Simulation summary

Task: estimate the DFT-r2SCAN result for rhombohedral Co₃RuPd₂ in R3m (remark: the magnetic order is undecided).
Answer: largest atomic moment 2.10 μB, magnetisation 0.23 T, size of the spin polarisation at Fermi level 15 % and lead of parallel spins over the best other order -28 meV per magnetic atom

Q: What does DFT-r2SCAN give for orthorhombic Tc₃Co in Pmm2?
A: The shear modulus is 139 GPa and the Young's modulus is 359 GPa.

Q: What does r2SCAN, from the Fermi surface give for MnCo in Pm-3m?
A: The mean plasma frequency is 5.40 eV.

Q: What does DFT-r2SCAN give for the (213̄1) facet of rhombohedral Li₂CrO₄ in R3̄ (spin-paired calculation)?
A: The ionization potential is 7.12 eV.

Task: estimate the DFT-r2SCAN result for triclinic KTlAl₂As₄S₁₀ in P1.
Answer: shear modulus 7 GPa and Young's modulus 17 GPa

Task: estimate the DFT-PBEsol result for hexagonal BaGaAlO₄ in P6₃.
Answer: energy of formation -2.66 eV per atom

Task: estimate the DFT-r2SCAN result for triclinic Cu₅Sn₄ in P1.
Answer: shear modulus 37 GPa and Young's modulus 98 GPa

Task: estimate the DFT-HSE06 result for Ba7SrPb6Ti2O24 in R3.
Answer: net moment 0.00 μB per atom

Q: What does DFT-r2SCAN give for cubic PdCdSb in F4̄3m?
A: The net moment is 0.00 μB per atom.

Task: estimate the DFT-r2SCAN result for rhombohedral Y(NH₂)₃ in R3̄.
Answer: volume 9.8 Å³ per atom

Task: estimate the r2SCAN+rVV10 result for oldhamite (CaS).
Answer: volume 22.8 Å³ per atom
In experiments on it, the volume is 23.03 Å³/atom (diffraction).

Task: estimate the r2SCAN+U result for ramsdellite TiO₂.
Answer: shear modulus 59 GPa and Young's modulus 146 GPa
In the lab, TiO2 (phase not stated) shows a Young's modulus of 287 GPa (single crystal). In the lab, TiO2 (rutile, P42/mnm) shows a shear modulus of 108.1 GPa.

Q: What does DFT-HSE06 give for tetragonal K₃PdH₃ in P4₂/mnm?
A: The calculated least direct gap is 2.49 eV and the calculated band gap with spin-orbit coupling is 2.47 eV.

Task: estimate the DFT-r2SCAN result for Ac2GaN2 in Cmcm.
Answer: shear modulus 56 GPa and Young's modulus 141 GPa

Q: What does DFT-r2SCAN give for NaPr2RuO6 in P21/c?
A: The volume is 13.1 Å³ per atom.
In experiments on it, the volume is 12.89 Å³/atom (diffraction).

Q: What does DFT-r2SCAN give for hexagonal Rh in P6̄2m?
A: The bulk modulus is 263 GPa.
Experimentally, Rh (fcc, Fm-3m) has a bulk modulus of 276 GPa (298 K, annealed).

Q: What does r2SCAN+rVV10 give for tetragonal Cd₁₄GeTe₁₆ in P4̄2m?
A: The shear modulus is 13 GPa and the Young's modulus is 36 GPa.

Q: What does DFT-r2SCAN give for tetragonal MgGeN₂ in I4̄2d?
A: The volume is 11.8 Å³ per atom.

Task: estimate the r2SCAN+rVV10 result for orthorhombic Ba₃Pb₂(BO₃)₃Br in C222₁.
Answer: density 6.03 g/cm³, energy above competing phases -13 meV/atom and cohesive energy 5.88 eV/atom

Q: What does DFT-r2SCAN give for cubic Sc₆Ta₂C₇ in Fm3̄m?
A: The bulk modulus is 187 GPa.

Q: What does DFT-r2SCAN give for HfPt5Ga2 in I4/mmm?
A: The shear modulus is 72 GPa and the Young's modulus is 194 GPa.

Q: What does DFT-HSE06 give for orthorhombic Ag₂BiF₅ in Pnma?
A: The volume is 16.3 Å³ per atom.

Q: What does DFT-r2SCAN give for the (010) facet of orthorhombic Zr₂Ti₁₉Al₃₉ in Pmm2?
A: The surface energy is 1.91 J/m².

Q: What does DFT-r2SCAN give for Ta8SbSe in P4?
A: The net moment is 0.00 μB per atom.